Computed values

T′-La2CuO4, biaxial ε∥ = +0.8%, (100) plane
functional: DFT (r2SCAN)
calculated electronic band gap: 0.0 eV

In3Ga3P5As in P3m1
functional: DFT (PBEsol)
calculated electronic band gap: 0.6 eV

AlBiO3 in C2/m, no. 12
functional: AM05
calculated electronic band gap: 2.1 eV

Y2Se3 in P-3m1
functional: sX-LDA
calculated electronic band gap: 1.5 eV

Fe4Zr5Si3 in C2, no. 5
functional: DFT (PBEsol)
calculated electronic band gap: 0.0 eV

AsOF in P4_12_12, no. 92
functional: DFT (r2SCAN)
calculated electronic band gap: 2.6 eV

V2WMo2 in R-3m, no. 166
functional: DFT (PBEsol)
calculated electronic band gap: 0.0 eV

CBrN in Pmmn, no. 59
functional: TASK
calculated electronic band gap: 6.5 eV

Zr2IClBr4 in Cm, no. 8
functional: HSE12s
calculated electronic band gap: 1.1 eV

Mn7Pd9 in I4/mmm, no. 139, external pressure of 12 GPa
functional: DFT (PBEsol)
remark: not the ground state
calculated electronic band gap: 0.0 eV

Cd5Se4Te in R3m, +0.5% biaxial strain in the (11-20) plane
functional: DFT (PBEsol)
calculated electronic band gap: 0.0 eV
expt.: CdSe0.8Te0.2 (alloy, P63mc): band gap = 1.56 eV (film, optical absorption)

HgSnSTe in I-4m2, no. 119, at the lattice parameters of PbSnSTe
functional: DFT (r2SCAN)
calculated electronic band gap: 0.0 eV

Rb2PbTe2 in Ibam, no. 72, biaxial ε∥ = -0.75%, (001) plane
functional: ωB97X
calculated electronic band gap: 5.4 eV

Fe7Co2Al3 in C2/m
functional: hybrid DFT (HSE06)
calculated electronic band gap: 0.0 eV

Zr3GeO8 in I-42m, no. 121, external pressure of 1.5 GPa
functional: HSE12
calculated electronic band gap: 6.3 eV

MnFeRhGe in F-43m, no. 216, biaxial ε∥ = -1.6%, (111) plane
functional: hybrid DFT (HSE06)
calculated electronic band gap: 0.0 eV

SrPdAuAsSb in P4/nmm, no. 129
functional: hybrid DFT (HSE06)
calculated electronic band gap: 0.0 eV

MoPtAu in Cmmm, no. 65
functional: hybrid DFT (HSE06)
calculated electronic band gap: 0.0 eV

Ta2Ag3 in I4/mmm, no. 139
functional: hybrid DFT (HSE06)
calculated electronic band gap: 0.0 eV

RbTlSc2Se4 in P-6m2, no. 187, at the lattice parameters of RbTlSc2S4
functional: HSEsol
calculated electronic band gap: 1.2 eV

Cd2Hg3ZnTe6 in Cm, no. 8, external pressure of 4 GPa
functional: DFT (PBEsol)
remark: doubtful: the gap is so narrow that the bands may be crossed or inverted
calculated electronic band gap: 0.1 eV

Sn3PbTe4 in Pm-3m, no. 221, external pressure of 1.5 GPa
functional: DFT (PBEsol)
calculated electronic band gap: 0.0 eV

Ti2NbSn in P4_2/mmc, no. 131, at the lattice parameters of Ti2VSn
functional: hybrid DFT (HSE06)
calculated electronic band gap: 0.0 eV

V3NbW2Ag2 in Pmm2, no. 25, external pressure of 3 GPa
functional: hybrid DFT (HSE06)
calculated electronic band gap: 0.0 eV

Rh5CuGa4 in P4/mmm, on the lattice of Co5CuGa4
functional: DFT (PBEsol)
calculated electronic band gap: 0.0 eV

MgLa2HfO6 in R3, no. 146
functional: DFT (r2SCAN)
calculated electronic band gap: 4.9 eV

B5PAs3Sb in R3m, no. 160, biaxial ε∥ = +0.5%, (0001) plane
functional: hybrid DFT (HSE06)
calculated electronic band gap: 1.1 eV

Ga2Se3 in Pnma, no. 62, at the lattice parameters of Sb2Se3
functional: hybrid DFT (HSE06)
calculated electronic band gap: 1.4 eV
expt.: unstrained Ga2Se3 (phase not stated): band gap = 1.9 eV

PtN2O2 in R-3m
functional: vdW-DF3-opt2
calculated electronic band gap: 1.6 eV

La2Sn2O7 in Fd-3m
functional: evGW0@r2SCAN
calculated electronic band gap: 4.9 eV
expt.: optical gap = 3.93 eV (cubic, hydrothermal powder, 13 nm crystallites, from absorption edge, UV-vis diffuse reflectance)

Lu2Cu2SrPbS6 in Amm2, no. 38, +1.5% uniaxial deformation along [100]
functional: DFT (PBEsol)
calculated electronic band gap: 1.4 eV

HfSnTe4 in P-3m1, at 2 GPa
functional: HSE12
calculated electronic band gap: 0.0 eV